First-principles data

Crystal  Space group  System  observed  Functional  Remark  Highest zone-center phonon frequency [cm⁻¹]
Ru2NiAl3  P-3m1  -  -  r2SCAN meta-GGA  without LO-TO splitting  362
orthorhombic YAgNi  Imma, No. 74  -  -  DFT (PBEsol)  without LO-TO splitting  250
tetragonal FrNa2TaO4  I-42m, No. 121  -  -  r2SCAN meta-GGA  without LO-TO splitting  832
rhombohedral ordered AlP0.5Sb0.5  R3m, No. 160  uniaxially strained by +2.25% along [0001], zero transverse strain  -  HSE06 hybrid DFT  without LO-TO splitting  424
Ba2MgCu  R3m  -  -  DFT (PBEsol)  without LO-TO splitting  226
Ba2BN2Cl  R-3m  -  -  DFT-LDA  without LO-TO splitting  1761
trigonal Nb3RuN4  P-3m1, No. 164  -  -  DFT (PBEsol)  without LO-TO splitting  586
MoN  P63/mmc  +1.2% biaxial strain in the (10-10) plane  -  r2SCAN meta-GGA  without LO-TO splitting  578
orthorhombic Li2Ag2TiS4  C222, No. 21  -  -  DFT (PBEsol)  without LO-TO splitting  425
tetragonal Hf2PtNiGe2  P-4m2, No. 115  -  -  PET-OMat-S (machine-learned potential)  without LO-TO splitting  225
orthorhombic Ta2Ni2Sn  Cmmm, No. 65  in the Zr2Ni2Sn lattice  -  r2SCAN meta-GGA  without LO-TO splitting  256
tetragonal BSi2P  I-42d, No. 122  8 GPa  -  HSE06 hybrid DFT  without LO-TO splitting  835
orthorhombic W3Ru  Immm, No. 71  in the V3Ru lattice  -  DFT (PBEsol)  without LO-TO splitting  301
beta-Si3N4  P63/m  -2.25% uniaxial strain along [11-20], other dimensions held  unstrained Si3N4 (beta, P63/m): highest zone-centre phonon = 1045 cm⁻¹ (ceramic, 300 K, micro-Raman)  r2SCAN meta-GGA  without LO-TO splitting  1095
Hg2GeTe4  I-4  +3.38% shear strain between [001] and [100]  -  r2SCAN meta-GGA  without LO-TO splitting  229
orthorhombic Cd3PbSe4  Pmmm, No. 47  -  -  HSE06 hybrid DFT  without LO-TO splitting  165
cubic Hf3TiCN3  Pm-3m, No. 221  -  -  HSE06 hybrid DFT  without LO-TO splitting  622
orthorhombic ordered BeTe0.75Se0.25  Amm2, No. 38  under biaxial strain of +3% in the (010) plane, other dimensions fixed  -  PET-MAD-S 1.6+D3(BJ) (machine-learned potential)  without LO-TO splitting  490
rhombohedral Mg2Hg2ZnS5  R3m, No. 160  -2.25% (11-20) biaxial strain  -  MACE-MPA-0 (machine-learned potential)  without LO-TO splitting  365
monoclinic V5Ni  P2/m, No. 10  +0.5% (001) biaxial strain  -  PET-OMat-S (machine-learned potential)  without LO-TO splitting  288
trigonal GaAl2P3  P3m1, No. 156  2 GPa  -  r2SCAN meta-GGA  without LO-TO splitting  464
CdSnAsSb  R3m  -  -  HSE06 hybrid DFT  without LO-TO splitting  233
RbPbIrH6  F-43m  -  -  DFT-LDA  without LO-TO splitting  1990
orthorhombic LuSc2InN4  Pmmm, No. 47  -  -  PET-OMat-S (machine-learned potential)  without LO-TO splitting  585